Compound & Symmetry & Case & Functional & Remark & Result & experiment \\
\hline
IrFe$_2$Co$_2$Ni & P2, monoclinic & 1/1 SL & r²SCAN & - & total magnetic moment per atom 1.73 μB/atom & - \\
Ca$_2$Eu$_2$As$_2$O & I4/mmm, tetragonal & 1/1 SL & SevenNet-0 (machine-learned potential) & - & bulk modulus 52 GPa & - \\
GaInSeS & P3m1, trigonal & - & TPSS & doubtful: it includes the strain energy of another functional's geometry & enthalpy of formation -0.54 eV/atom & - \\
MgZnO2 & P4/nmm & 2 + 2 superlattice & rigid-ion Morse (force field) & - & Voigt–Reuss–Hill shear modulus 106.5 GPa; Young's modulus (Voigt–Reuss–Hill average) 266.4 GPa; ν$_H$ 0.251; polycrystalline longitudinal elastic wave velocity v$_l$ 7.673 km s⁻¹; S-wave velocity of the polycrystalline material 4.426 km s⁻¹; Debye temperature derived from elastic moduli 695.9 K & - \\
HfTiCr$_4$ & Pmma, orthorhombic & 2/2 SL & HSE & - & average volume per atom 13.7 Å^3/atom & - \\
CoSn2 & I4/mcm & - & MACE-MPA-0 (machine-learned potential) & - & average volume per atom 18.6 Å^3/atom & volume = 18.42 Å³/atom (diffraction) \\
MgHfZr & P2/m, monoclinic & 1/1 SL & PET-MAD-S 1.6 (machine-learned potential) & - & enthalpy of formation 0.06 eV/atom & - \\
PdCd$_2$Cu$_2$Au$_2$ & Pmm2, orthorhombic & 1/1 SL & PET-MAD-S 1.6 (machine-learned potential) & - & Voigt–Reuss–Hill shear modulus 27.15 GPa; Young's modulus (Voigt–Reuss–Hill average) 74.73 GPa; highest Γ-point phonon frequency of the simulation cell 189.1 cm⁻¹; ν$_H$ 0.377; polycrystalline longitudinal elastic wave velocity v$_l$ 3.443 km s⁻¹; S-wave velocity of the polycrystalline material 1.532 km s⁻¹ & - \\